According to GGA-PBE, the (001) VCa2N3 surface (C2/c) (11.5 Å thick layer) has an ionization potential of 4.51 eV.
According to GGA-PBEsol, the (110) Ga3P2As surface (Cmc2_1) (3.8 Å thick layer) has an electron affinity of 3.66 eV.
According to SevenNet-l3i5 (machine-learned potential), Zn_Pt in PtPdSrAs2 (Cmme) (site fraction 1/6) has a substitution energy of 0.90 eV.
According to HSE06@PBE, magnesium metasilicate (C2/m) has a theoretical band gap of 6.50 eV. In experiments on MgSiO3 (enstatite, Pbca), the band gap is 8.8 eV (300 K, normal-incidence specular reflectance).
According to PBE+D3, Al2In2P3As (Amm2) has a theoretical band gap of 1.40 eV.
At the GGA-PBE level, ZrTiC2 (P4/mmm) shows a density of states within about 0.2 eV of the Fermi level of 0.155 states/eV per atom and a mean Fermi velocity of 4.837 10⁵ m/s.
According to PET-MAD-S 1.6+D3(BJ) (machine-learned potential), Sb3AsP4 (P1) (remark: doubtful: it relaxed to a cell whose proportions differ from the given one's by over 8%) has a bulk modulus of 27 GPa.
At the GGA-PBE level, the (010) marcasite-type ruthenium diantimonide surface (Pnnm) (6.7 Å thick layer) shows a work function of 4.66 eV.
At the SevenNet-0 (machine-learned potential) level, the (10-10) cobalt(II) selenide surface (P6_3/mmc) (12.3 Å thick layer) shows a surface energy of 0.30 J/m².
According to r²SCAN, the (10-10) Ga6AsP2Sb3 surface (P31m) (6.2 Å thick layer) has an electron affinity of 4.57 eV.
According to PBE+D3(BJ), CaMg2I6 (C2/m) has a shear modulus (Hill average) of 9.45 GPa, a Young's modulus (Hill average) of 23.73 GPa and a Poisson's ratio (Hill average) of 0.256.
According to GGA-PBEsol, zinc-blende AlP (F-43m) has a volume of 20.5 Å³ per atom.
According to GGA-PBEsol, Ba2TiNbS6 (P-3m1) has a volume of 22.2 Å³ per atom.
According to r²SCAN, Ta3Sb (Pm-3n) has a Poisson's ratio (Hill average) of 0.299, a longitudinal speed of sound in a polycrystal of 4.641 km/s, a transverse speed of sound in a polycrystal of 2.484 km/s and an elastic Debye temperature of 313.1 K.
According to PET-OMat-S (machine-learned potential), VMgAsO6 (Cm) has a volume of 13.2 Å³ per atom.
At the DFT-LDA level, the (10-10) wurtzite boron phosphide surface (8.3 Å thick layer) shows an ionization potential of 5.31 eV.
According to PW91, V_O^0 (site 1 of 2) in AlGa3O6 (R3) (vs. pure elements, 40 atoms/cell) (remark: doubtful: it includes the strain energy of another functional's geometry) has a formation energy of 5.07 eV.
At the GGA-PBE level, NiAs-type chromium antimonide shows a volume of 20.6 Å³ per atom. Experiment gives CrSb (P63/mmc) a volume of 19.88 Å³/atom (diffraction).
According to DFT-LDA, MoTiCN (P3m1) has a density of states within about 0.4 eV of the Fermi level of 0.500 states/eV per atom.
According to MACE-MPA-0 (machine-learned potential), Mg_Ga (next to 3 As and 1 P) in Ga2In6PAs7 (Pm) (site fraction 1/4) has a substitution energy of -0.31 eV.
According to GGA-PBEsol, Sn4Pb6SeS3Te6 (C2) has a density of 7.422 g/cm³, a mean distance to the nearest neighbour of 3.007 Å, a lattice constant a of 7.606 Å, a lattice constant b of 21.92 Å, a lattice constant c of 7.602 Å and a β of the conventional cell of 110.2 °.
At the r²SCAN level, As substituting for Te (site 4 of 4) in a sheet of WMoTe4 (12.5% As) shows a density of states within about 0.4 eV of the Fermi level of 0.306 states/eV per atom.
According to GGA-PBEsol, InGaAl2O6 (R3) has a lattice constant a of 5.035 Å and a lattice constant c of 13.42 Å.
At the r²SCAN level, Zr2AlC MAX phase (P63/mmc) shows a volume of 17.4 Å³ per atom.
According to HSEsol, a neutral Al-on-Y antisite (site 2 of 2) in YSc2AlN4 (P2) (32-atom cell) has a theoretical widest gap near the Fermi level of 2.023 eV and a theoretical gap between filled and empty levels of 2.023 eV.
According to MACE-MPA-0 (machine-learned potential), V_N^0 in AlBN2 (P-4m2) (vs. pure elements, 32 atoms/cell) has a formation energy of 4.04 eV.
At the GGA-PBEsol level, TeSe5 (C2) (remark: doubtful: the gap is so narrow that the bands may be inverted) shows a mean electron effective mass of 0.06 electron masses.
At the PBE+D3(BJ) level, V_S^0 (next to 3 W) in WTaS2Se2 (P3m1) (vs. pure elements, 24 atoms/cell) shows a formation energy of 3.97 eV.
At the GGA-PBE level, the (001) surface of TaMoO4 (P21/c) (7.4 Å film) shows a work function of 4.99 eV.
According to r2SCAN+D3(BJ), S_Se^0 (site 3 of 5) in Hf3SSe5 (P3m1) (36-atom simulation cell) has a mean outward shift of the defect site's first shell of neighbours of -0.026 Å and a largest shift of a host atom of 0.027 Å.
At the r²SCAN level, V_Eu^0 in rock-salt europium monoxide (32-atom simulation cell) shows a net spin moment of the cell of 103 μB and a largest spin moment on one atom of 6.575 μB.
At the GGA-PBEsol level, As_Si (site 2 of 3) in Ir4GeSi3 (Pmc2_1) (doped with 16.7% arsenic) shows a density of states within about 0.4 eV of the Fermi level of 0.399 states/eV per atom.